Simulation summary

Crystal & Space group & Case & Method & Remark & Result & expt. \\
\hline
TaC & P6$_{3}$/mmc & input structure: wurtzite (B4) & DFT (LDA) & - & cell volume per atom 12.6 Å³ per atom & TaC (Fm-3m): volume = 11.04 Å³/atom (diffraction) \\
cuprite (Cu$_{2}$O) & - & - & PBE+U & - & cell volume per atom 13.9 Å³ per atom & volume = 12.97 Å³/atom (diffraction) \\
Sn5Ge3 & Cm & +3% uniaxial strain along [010] & rev-vdW-DF2 & - & calculated energy band gap 0.00 eV & - \\
TiMoN2 & P-3m1 & +2% uniaxial strain along [1-100] & DFT-PBE & - & a-axis lattice constant 2.904 Å; unit cell dimension c 5.553 Å; theoretical density 7.126 g/cm3; mean NN distance 2.150 Å; distance from nitrogen to the closest atom in its first coordination shell 2.135 Å; longest center-to-vertex distance in the N coordination polyhedron 2.202 Å & - \\
Ge3Si3N8 & Pm & +0.5% uniaxial strain along [001] & DFT (r2SCAN) & - & calculated energy band gap 3.72 eV & - \\
Bi$_{2}$O$_{2}$Se & R3m & - & r2SCAN+rVV10 & - & average electron effective mass 0.36 m_0 & Bi2O2Se (body-centred tetragonal, I4/mmm): electron mass = 0.14 m_e (single crystal, in the basal plane, 10 K, ARPES) \\
W$_{2}$TiGeSi$_{5}$ & I4mm & biaxial ε$_{∥}$ = +2%, (001) plane & DFT-PBEsol & - & DOS near E$_{F}$ (about ±0.2 eV) 0.251 states/eV per atom; E(ε) − E(0) 14.36 meV per atom; average of the two in-plane principal stresses (tension taken as positive) 8.084 GPa & - \\
anti-Ruddlesden-Popper Ca$_{4}$Sb$_{2}$O & - & biaxial ε$_{∥}$ = -1%, (001) plane & DFT-PBEsol & - & min. optical phonon freq. at Γ (imag. as negative) 50.45 1/cm & - \\
Fe$_{6}$PtNi & P4/mmm & -2.25% biaxial (110) strain at constant perpendicular cell length & DFT (LDA) & - & magnetization M 2.04 μB/atom & - \\
CuGaSe$_{2}$ & P4/mmm & [001] axis strained uniaxially by +1.5% & DFT-PBEsol & doubtful & uniaxial normal stress (compression negative) 2.244 GPa & - \\
α-cristobalite SiO$_{2}$ & - & [100] axis strained uniaxially by +1.2% & DFT-PBEsol & - & cell volume per atom 15.2 Å³ per atom & unstrained SiO2 (P41212): volume = 14.40 Å³/atom (338 K, diffraction) \\
NbSTe & P$\bar{6}$m2 & - & PBE+D3(BJ) & - & cell volume per atom 21.5 Å³ per atom & - \\